DFT results

DFT (LDA) run on 1T-S2Ta (P-3m1, no. 164), +3.6% uniaxial strain along [11-20] finished: volume = 18.4 Å³ per atom [observed: unstrained S2Ta (Fmm2): volume 35.06 Å³/atom (diffraction)]
PET-MAD-S 1.6 (machine-learned potential) run on YAu4Ag2 (I4/mmm) finished: volume = 19.5 Å³ per atom